| Formula | Symmetry | Case | Functional | Remark | Top optical phonon [cm-1] | experimental value |
|---|---|---|---|---|---|---|
| omega-phase Ti | - | (10$\bar{1}$0) in-plane biaxial strain of +2% | GFN1-xTB (tight binding) | without LO-TO splitting | 280 | - |
| TiSrO$_3$ | R3m, rhombohedral | - | DFT (PBE) | without LO-TO splitting | 543 | TiSrO3 (cubic perovskite, Pm-3m): highest zone-centre phonon 546 cm⁻¹ (earlier experimental reports) |
| ScAs | Fm$\bar{3}$m, cubic | cell parameters taken from ScP | DFT (PBE) | without LO-TO splitting | 280 | - |
| VWHf$_2$O$_8$ | Cmmm, orthorhombic | - | CHGNet 0.3.0 (machine-learned potential) | without LO-TO splitting | 712 | - |
| MgGeN$_2$ | P3m1, trigonal | - | DFT (PBE) | without LO-TO splitting | 791 | - |
| orthorhombic SrF$_2$ | - | +2.4% shear, axes [001] and [010] | DFT (PBE) | without LO-TO splitting | 354 | unstrained SrF2 (fluorite, Fm-3m): highest zone-centre phonon 383 cm⁻¹ (300 K) |
| YSc2GaN4 | C2/m | - | MACE-MPA-0 (machine-learned potential) | without LO-TO splitting | 679 | - |
| ordered Mg$_{0.5}$Cd$_{0.25}$Zn$_{0.25}$O | P4/mmm, tetragonal | +3% biaxial strain parallel to (001), zero out-of-plane strain | SevenNet-l3i5 (machine-learned potential) | without LO-TO splitting | 517 | - |
| ZnTlY$_3$P$_4$ | P$\bar{4}$3m, cubic | (001) in-plane biaxial strain of -0.8% | DFT (PBE) | without LO-TO splitting | 300 | - |
| Ge3Si | P-4m2 | -3% biaxial strain in the (100) plane, other dimensions held | rVV10 | without LO-TO splitting | 404 | - |
| Ba$_2$CsAsCl$_2$ | P$\bar{6}$m2, hexagonal | +2.25% uniaxial deformation along [11$\bar{2}$0] | DFT (PBE) | without LO-TO splitting | 158 | - |
| rutile FeF$_2$ | - | - | DFT (PBE) | not the ground state; without LO-TO splitting | 423 | highest zone-centre phonon 496 cm⁻¹ (polarized Raman scattering at room temperature) |
| Pb$_3$S$_2$Se | P$\bar{3}$m1, trigonal | - | PET-MAD-S 1.6 (machine-learned potential) | without LO-TO splitting | 224 | - |
| ordered In$_{0.25}$Ga$_{0.25}$Al$_{0.5}$Sb | P$\bar{4}$m2, tetragonal | - | PET-OMat-S (machine-learned potential) | without LO-TO splitting | 316 | - |
| SbFeO$_3$ | R3m, rhombohedral | - | PET-OMat-S (machine-learned potential) | without LO-TO splitting | 632 | - |
| B2 ZnAu | - | - | DFT (PBEsol) | without LO-TO splitting | 143 | - |
| AgLa$_4$LiO$_8$ | Cmmm, orthorhombic | - | SevenNet-0+D3(BJ) (machine-learned potential) | without LO-TO splitting | 663 | - |
| Li2BC2 | I4/mmm | - | PET-OMAD-S (machine-learned potential) | without LO-TO splitting | 1494 | - |
| beta-GaTe | - | - | PBE+D3(BJ) | without LO-TO splitting | 287 | GaTe (P63/mmc): highest zone-centre phonon 287 cm⁻¹ (by Raman spectroscopy, on a film) |
| GaLiAsCl | I2$_1$2$_1$2$_1$, orthorhombic | - | DFT (PBE) | without LO-TO splitting | 319 | - |
| ordered PdCoGe$_{0.5}$Si$_{1.5}$ | Pm, monoclinic | - | PET-OMat-S (machine-learned potential) | without LO-TO splitting | 395 | - |
| TlO$_4$F | F$\bar{4}$3m, cubic | - | SevenNet-l3i5 (machine-learned potential) | without LO-TO splitting | 1086 | - |
| ordered In$_{0.5}$Ga$_{0.5}$Sb | P3m1, trigonal | -3% uniaxial deformation along [11$\bar{2}$0] | DFT (PBEsol) | without LO-TO splitting | 209 | - |
| zinc-blende InP | F$\bar{4}$3m, cubic | (001) in-plane biaxial strain of -3% | DFT (PBE) | without LO-TO splitting | 300 | unstrained InP (zinc blende (B3), F-43m): highest zone-centre phonon 306.9 cm⁻¹ (confocal micro-Raman) |